DFT results

rhombohedral NbO3Rb (R3m)
functional: PBEsol
total magnetic moment per atom: 0.00 μB/atom

trigonal CaCu2S2 (P-3m1)
functional: r²SCAN+rVV10
theoretical density: 4.55 g cm⁻³
decomposition energy (negative if stable): 16 meV atom⁻¹
E_coh: 4.44 eV atom⁻¹

monoclinic FeO6Pb2V (Cm)
functional: r²SCAN+U
theoretical density: 7.76 g cm⁻³

columbite-type O2Sn
functional: r2SCAN
off-diagonal share of the lattice thermal conductivity at room temperature from r2SCAN Boltzmann transport: 1 %
κ_ph anisotropy (most conductive over least conductive direction) at room temperature in r2SCAN: 1.3
lowest directional κ_L at room temperature (r2SCAN): 24.66 W m⁻¹ K⁻¹
mean relative phonon linewidth at room temperature (r2SCAN): 0.7 %
κ_L along the highest-κ direction at room temperature (r2SCAN, BTE): 31.09 W m⁻¹ K⁻¹
Λ at κ_cum/κ_L = 0.5 (r2SCAN phonon BTE, 300 K): 94.3 nm

tetragonal Cl4GaLi (I-4)
functional: HSE06
theoretical smallest valence-to-conduction band separation at the same k-point: 6.18 eV

orthorhombic GeNa2O3 (Cmc2_1)
functional: HSE06
theoretical smallest valence-to-conduction band separation at the same k-point: 5.19 eV

Tl2I3Br (C2/m)
functional: r²SCAN+rVV10
theoretical density: 6.46 g cm⁻³
decomposition energy (negative if stable): 38 meV atom⁻¹
E_coh: 2.29 eV atom⁻¹

cubic BGaMn3 (Pm-3m)
functional: r2SCAN
theoretical density: 6.24 g cm⁻³
decomposition energy (negative if stable): 151 meV atom⁻¹
E_coh: 3.89 eV atom⁻¹
DOS at the Fermi level: 0.40 per eV per atom

rhombohedral AsBe2Sc3Si2 (R-3m)
functional: r²SCAN+rVV10
theoretical density: 3.64 g cm⁻³
decomposition energy (negative if stable): 7 meV atom⁻¹
E_coh: 5.02 eV atom⁻¹
DOS at the Fermi level: 0.34 per eV per atom

Hg2SnF6 (P-1)
functional: the Bethe-Salpeter equation (on r²SCAN's bands)
BSE-calculated electron–hole binding energy of the lowest-lying spin-singlet exciton: 1.148 eV
splitting between the lowest singlet and the lowest bright exciton: 0.000 meV
splitting between the lowest singlet and the first non-dark singlet: 0.000 meV
total oscillator strength of the first bright excitonic transition: 3.90 per nm³
first bright exciton's oscillator strength in its most strongly absorbed polarisation: 11.7 per nm³
E(S_1) − E(T_1): 935.8 meV

AuCl (Cmme), carriers: holes
functional: PBEsol, with the gap widened to HSE06's
electronic part of the relative permittivity after widening the bandgap to that of HSE06: 4.9
static permittivity ε_s (HSE06-corrected band gap): 5.6

hexagonal TeTl2 (P6_3/mmc)
functional: HSE06+D3
total magnetic moment per atom: 0.00 μB/atom

hexagonal As2CaIn2 (P6_3/mmc)
functional: r²SCAN+rVV10, averaged at 300 K
⟨m_h*⟩: 0.134 mₑ

K3TlO2 (Imm2)
functional: r2SCAN
theoretical density: 3.95 g cm⁻³
decomposition energy (negative if stable): -22 meV atom⁻¹
E_coh: 2.88 eV atom⁻¹

orthorhombic As2Mn (Pnnm), transition: Curie
functional: PBE linear response, Monte Carlo
T_C (linear response): 84 K

hexagonal InPb2Rh3 (P6/mmm)
functional: r²SCAN+rVV10
transport spin polarisation P_t (negative for minority spin): 0.0 %
v_F (rms): 5.53 10⁵ m/s
ω_p,min over all directions: 2.71 eV
ρλ product: 15.3 10⁻¹⁶ Ω m²
ρλ along the best axis: 7.5 10⁻¹⁶ Ω m²
ρλ figure of merit along the least favorable axis: 32.3 10⁻¹⁶ Ω m²

orthorhombic HInS2 (Pmn2_1)
functional: r2SCAN
high-frequency dielectric constant ε_∞ (r2SCAN): 5.50

tetragonal CaSrTl16 (P4/mmm)
functional: PBEsol, at 300 K with vibrations
atomic volume at room temperature with phonon contributions (PBEsol): 29.17 Å^3/atom

cubic ReTc3 (Pm-3m)
functional: isotropic Eliashberg theory in PBEsol, with spin-orbit coupling
T_c (iso. Eliashberg, w/ SOC): 14.7 K

Sr2DyNbO6 (P21/c)
functional: r2SCAN
theoretical density: 6.21 g cm⁻³
decomposition energy (negative if stable): -33 meV atom⁻¹

hexagonal FInNa2O2 (P6_3/mmc), temperature: 300
functional: Boltzmann equation in PET-MAD (on a structure that the potential relaxed and DFT didn't)
MLIP-BTE mean free path Λ_50 at 50% thermal conductivity accumulation at room temperature: 10.1 nm

RbK4Bi2 (R-3m)
functional: r²SCAN+rVV10
average volume per atom: 44.2 Å^3/atom

orthorhombic CaHgK2 (Pbcm)
functional: r²SCAN+rVV10
theoretical density: 2.61 g cm⁻³
decomposition energy (negative if stable): 103 meV atom⁻¹
E_coh: 1.40 eV atom⁻¹
DOS at the Fermi level: 0.75 per eV per atom

beta-Ga2Se3 (Cc)
functional: optB86b-vdW
average volume per atom: 25.0 Å^3/atom
experimental value: volume = 24.56 Å³/atom (diffraction)

tetragonal H4Li4PdPt3 (P4mm)
functional: vdW-DF-cx
heat of formation: -0.40 eV atom⁻¹

cubic AlInLi2 (F-43m)
functional: PBE
heat of formation: -0.22 eV atom⁻¹

orthorhombic CdPb2Pd2Pt (Cmmm), no spin
functional: r2SCAN
average volume per atom: 21.7 Å^3/atom

rhombohedral F6Li3Pb (R3)
functional: rev-vdW-DF2
theoretical VBM–CBM gap: 0.00 eV

tetragonal Au3BeSr (P4mm)
functional: PBEsol
ω_ln: 6.0 meV
λ_L (clean limit): 43 nm
ξ_0 (clean limit): 1124 nm
Fermi-surface variation of the superconducting energy gap Δ: 123 %
λ⟨ω²⟩: 159 meV²

cubic NbRu2Ti (Pm-3m)
functional: PBEsol
average volume per atom: 14.8 Å^3/atom

trigonal Ca2HHfN2 (P-3m1), wavelength: 1550, thickness: 10
functional: r2SCAN
polarised reflectance contrast ΔR at 1550 nm: 35 points

tetragonal F3K (I4/mcm)
functional: r2SCAN
theoretical smallest valence-to-conduction band separation at the same k-point: 3.03 eV